Crystal  Space group  Case  Theory  Remark  Result  lab value
Cd4ZnS4Te  Imm2  -  HSE06  -  computed min. direct gap 1.522 eV  -
ordered Ta2V3Ge0.5Si0.5  P-3m1, No. 164  +2% equibiaxial strain in (0001), other strain components zero  r²SCAN  -  mean nearest-neighbour distance 2.631 Å; shortest V–X distance (X in the first shell) 2.437 Å; d_max from V to its first coordination shell 2.608 Å  -
ordered PtS0.25Se1.5Te0.25  P3m1, No. 156  -  r2SCAN+D3(BJ)  -  cell length a 3.747 Å; cell parameter along the c axis 20.85 Å; crystallographic density Dx 9.262 g cm⁻³; mean nearest-neighbour distance 2.517 Å  -
Ta2Mn4FeIr  Pm  -  r²SCAN  not the ground state; doubtful  formation energy per atom -0.1 eV/atom  -
Mo3S4Se2  Cm, No. 8  -  HSE06+D3  -  shortest Mo–X distance (X in the first shell) 2.375 Å; d_max from Mo to its first coordination shell 2.506 Å  -
RbHg4P3  R-3m  -  MACE-MPA-0 (machine-learned potential)  -  second-order elastic constant C44 8.88 GPa; Voigt-Reuss-Hill Poisson ratio ν_VRH 0.328; vL (polycrystal) 2.591 km/s; polycrystalline transverse sound velocity 1.310 km/s; elastic Debye temperature θD 145.4 K  -
ordered Rb0.5Li0.5O3  C2/m, No. 12  -  r²SCAN  -  mean Li-site bond distance (CN = 14) 2.717 Å  -
Cu5Co6Ga  Cmmm  -  PBEsol+DMFT  -  computed bandgap 0.0 eV  -
ordered Sn0.25Ge0.75S0.25Te0.25Se0.5  Amm2, No. 38  -  mBEEF  doubtful: it includes the strain energy of another functional's geometry  energy difference ΔE with respect to the Pm arrangement having 62% dissimilar-atom pairs 12.29 meV/atom  -
Ta7W  Cmmm, No. 65  -1% strain applied along the [100] axis  EAM (force field)  -  strain energy 0.826 meV/atom; stress along the uniaxial loading direction (positive for tension) -1.482 GPa  -
Co8GaNb2Ni  P3m1, No. 156  -  MACE-MPA-0 (machine-learned potential)  -  volume per atom 12 Å³ per atom  -
AlLaO5Ti  C2/c, No. 15  -  HSE06  -  computed bandgap 5.1 eV  -
tetragonal BaO2  I4/mmm  -  r²SCAN  -  volume per atom 17 Å³ per atom  volume 16.33 Å³/atom (diffraction)
CrBiTe2  R-3m  at 3 GPa  PBEsol  -  volume per atom 26 Å³ per atom  -
PtSSe3Zr  Pm, No. 6  -  rVV10  -  formation energy per atom -0.8 eV/atom  -
Hf4N8SnZr  Amm2, No. 38  -2.4% strain applied along the [010] axis  HSE06  -  computed bandgap 0.8 eV  -
AuNb4  Fmmm, No. 69  -2.4% strain applied along the [001] axis  r²SCAN  -  d_max from Au to its first coordination shell 3.472 Å; ⟨ε⊥⟩ 1.022 %  -
PtSbS  P213  at 4 GPa  PBEsol  -  spectral reflectance at 589 nm 41.38 %; real refractive index (589 nm) 3.632; k (589 nm) 1.824; real refractive index (193 nm) 1.879; k (193 nm) 2.206  -
Ni2RuSi4  R-3m, No. 166  -  r²SCAN  -  electronic DOS in a window of about ±0.2 eV centered on the Fermi energy 0.422 states/eV per atom; VRH shear modulus G 56.00 GPa; aggregate Young's modulus Y (VRH) 152.3 GPa; second-order elastic constant C11 230.6 GPa; second-order elastic constant C12 191.3 GPa; second-order elastic constant C13 107.3 GPa  -
AsBeCs4P  R3m, No. 160  -  mTASK  -  hole conductivity effective mass (directional harmonic mean) 1.786 m_0  -
rock-salt germanium monotelluride  -  -  r2SCAN+rVV10  -  spectral reflectance at 589 nm 77.95 %; k (589 nm) 6.276; real refractive index (193 nm) 1.874; k (193 nm) 1.475  GeTe (R3m): refractive index 6
LaTiO3 (lanthanum titanium trioxide)  Imma, No. 74  lattice fixed to that of LaGaO3  HSEsol  -  computed bandgap 0.0 eV  unstrained LaTiO3 (perovskite): band gap 0.2 eV (Mott insulator)
C6H3Cl3  C2/c, No. 15  (001)-plane biaxial strain: -2.4%  r2SCAN+rVV10  -  electron band mass 3.09 m_0  -
CGeHfNb  P-3m1, No. 164  (11-20)-plane biaxial strain: +2.4%  LAK  -  electronic DOS in a window of about ±0.2 eV centered on the Fermi energy 0.368 states/eV per atom  -